Compound, Symmetry, System, Method, Remark, Result, expt.
monoclinic InBAl₂P₄, Pm, in the unit cell of InBAl₂As₄, LDA, -, lowest optical phonon at the zone centre (negative if imaginary) 90.37 cm⁻¹, -
orthorhombic SrScCuS₃, Cmcm, -, r2SCAN+rVV10, -, mean electron mass 0.76 electron masses, -
rhombohedral Ga₅AlP₆, R3, -, GGA-PBEsol, -, density 3.854 g/cm³; mean distance to the nearest neighbour 2.353 Å; lattice constant a 6.646 Å; lattice constant c 18.97 Å; mean distance from the P site to its 4 nearest neighbours 2.357 Å, -
B1 CdO, -, -, SCAN, -, volume 13 Å³ per atom, volume = 12.94 Å³/atom (diffraction)
tetragonal BaLi₂SnSe₄, I4̄2m, -, PET-OMat-S (machine-learned potential), -, volume 28 Å³ per atom, -
W3MoSSe7, P3m1, +2% biaxial strain in the (0001) plane, optB88-vdW, -, hole mass (harmonic mean over directions) 0.874 m_e, -
tetragonal ordered Mg₀.₅Zn₀.₅Se, P4̄m2, -, LDA, -, volume 23 Å³ per atom, -
Mo3ReS8, P-6m2, -, rev-vdW-DF2, -, density of states within about 0.4 eV of the Fermi level 0.267 states/eV per atom, -
Co3SeSi2S, R3m, -, LDA, doubtful: it includes the strain energy of another functional's geometry, energy of formation -0.3 eV per atom, -
hexagonal ordered Ge₀.₅Si₀.₅C, P6̄m2, ε_biax = +1.5% in the (0001) plane, r2SCAN+rVV10, -, calculated band gap 1.6 eV, -
BaLuO2I, Cmcm, -, GGA-PBEsol, -, mean electron mass 0.34 electron masses, -
cubic Na₃ZnYSe₄, P4̄3m, -, LDA, doubtful: it includes the strain energy of another functional's geometry, energy of formation -0.9 eV per atom, -
tetragonal NaLaMo₂O₈, I4̄, pressurized to 4 GPa, PET-OMAD-S (machine-learned potential), -, volume 13 Å³ per atom, -
Ti3VO6, Pm, -1% uniaxial strain along [010], GGA-PBEsol, -, "density of states within about 0.2 eV of the Fermi level 0.455 states/eV per atom; largest spin moment on one atom 0.189 μB; energy relative to the unstrained cell 1.044 meV/atom; uniaxial stress, positive in tension -2.819 GPa; spin polarisation near the Fermi level 4.94 %", -
monoclinic TaMoS₄, Cm, ε_biax = +1.5% in the (100) plane, PW91, -, density of states within about 0.2 eV of the Fermi level 0.439 states/eV per atom, -
B20 CoSi, -, uniaxial strain ∥ [110]: -4.5%, PET-MAD-S 1.6 (machine-learned potential), -, volume 10 Å³ per atom, -
rhombohedral ordered Cd₀.₄Zn₀.₆S, R3m, ε_biax = -1% in the (112̄0) plane, WC, -, volume 21 Å³ per atom, -
tetragonal RbCa₂Nb₃O₁₀, P4/mmm, -, r²SCAN, -, energy of formation -3.0 eV per atom, -
orthorhombic WNbCrN₃, Imm2, -, LDA, -, net moment 0.4 μB per atom, -
antifluorite Na₂S, Fm3̄m, ε_biax = +1.6% in the (001) plane, r²SCAN, -, volume 23 Å³ per atom, unstrained Na2S (Fm-3m): volume = 23.39 Å³/atom (diffraction)
monoclinic InGa₃Al₂As₆, C2, +3.6% [001]/[010] shear strain, PET-OMat-S+D3(BJ) (machine-learned potential), -, energy relative to the unstrained cell 4.599 meV/atom; shear stress 1.720 GPa, -
monoclinic Ge₂Bi₂Te₅, Cm, -, GGA-PBE, doubtful: the gap is so narrow that the bands may be inverted, hole mass (harmonic mean over directions) 0.288 m_e, -
trigonal ordered Mg₀.₅Zn₀.₅O, P3m1, uniaxial strain ∥ [0001]: -1%, GGA-PBEsol, -, "energy relative to the unstrained cell 0.491 meV/atom; uniaxial stress, positive in tension -0.998 GPa", -
TiMoSe4, Imma, -, r²SCAN, -, density of states within about 0.4 eV of the Fermi level 0.591 states/eV per atom, -